Formula & Space group & Case & Functional & Remark & Result & experiment \\
\hline
chalcopyrite zinc silicon diarsenide & - & - & DFT-r2SCAN & - & computed widest gap near the Fermi level 1.413 eV; computed gap between filled and empty levels 1.413 eV & band gap = 1.7 eV \\
ZrNbO$_{4}$F & P222$_{1}$ & - & DFT-HSE06 & - & computed widest gap near the Fermi level 4.704 eV; computed gap between filled and empty levels 4.704 eV & - \\
SrAl$_{2}$P$_{2}$ & P6$_{3}$/mmc & neutral Al-on-P antisite defect (Al$_\text{P}$), simulation box of 40 atoms & r²SCAN0 & doubtful: the moment doesn't fit the electron count, so bands are partly filled on this k-mesh & computed widest gap near the Fermi level 0.217 eV; computed gap between filled and empty levels 0.000 eV; net spin moment of the cell 1 μB; largest spin moment on one atom 0.086 μB & - \\
SrI$_{4}$ & P-1 & - & DFT-HSE06 & - & computed widest gap near the Fermi level 2.400 eV; computed gap between filled and empty levels 2.400 eV & - \\